Computed values

| Compound | Symmetry | System | Method | Remark | Result | experimental value |
|---|---|---|---|---|---|---|
| Bi2Se3(100) | Pnma | 17.5 Å thick | GGA-PBEsol | - | IP 5.29 eV | - |
| ordered Sc0.5Al0.5N(010) | Pmmn | 10.9 Å thick | HSE | - | IP 4.63 eV | - |
| Sb2S3 | C2/m | - | HSE | - | theoretical band gap Eg 0.57 eV | Sb2S3 (orthorhombic, Pnma): band gap 1.72 eV (298 K, direct) |
| LiOsO3 | R-3c | Bi substitutional on Os, 1 of 8 replaced | r²SCAN | - | D(E) averaged from about 0.4 eV below to about 0.4 eV above EF 0.516 states/eV per atom | - |
| ordered Na3OCl0.5I0.5 | P4/mmm | - | PBE0@PBE | - | theoretical band gap Eg 4.20 eV | - |
| bcc Mo(110) | - | 11.2 Å thick | GGA-PBEsol | - | work function Φ 4.61 eV | work function 4.95 eV ((110) face) |
| TiPtSe2Te2 | Pm | - | r2SCAN+D3(BJ) | - | theoretical band gap Eg 0.00 eV | - |
| As2SSe2 | Cm | two-dimensional (2D) nanosheet, 2L | PBE+D3(BJ) | doubtful | CBM depth below vacuum 4.26 eV | - |
| Na2LiF3 | P-3m1 | (10-10) surface, 11.0 Å film | GGA-PBE | - | E_surf 0.64 J/m^2 | - |
| GaAl5N6(10-10) | P31m | 14.1 Å thick | GGA-PBE | - | theoretical band gap Eg 2.88 eV | - |
| Sr3P4 | Fdd2 | (010) surface, 8.6 Å film | r²SCAN | - | IP 3.24 eV | - |
| Si4C3Ge | Pm | - | GGA-PBEsol | - | D(E) averaged from about 0.4 eV below to about 0.4 eV above EF 0.125 states/eV per atom | - |
| rocksalt ScN(001) | - | 13.6 Å thick | GGA-PBE | - | average nearest-neighbor distance 2.211 Å; separation of the film's two opposite outermost atomic planes 11.17 Å; shortest interatomic distance d_min 2.181 Å | - |
| In2PSb | R3m | - | PET-OMat-S (machine-learned potential) | - | stiffness matrix element C44 16.94 GPa | - |
| wolframite InNbO4(001) | - | 5.2 Å thick | GGA-PBE | - | E_surf 0.96 J/m^2 | - |
| CdI2-type TiTe2 | - | two-dimensional (2D) nanosheet, 2L | LDA | - | D(E) averaged from about 0.2 eV below to about 0.2 eV above EF 0.466 states/eV per atom | - |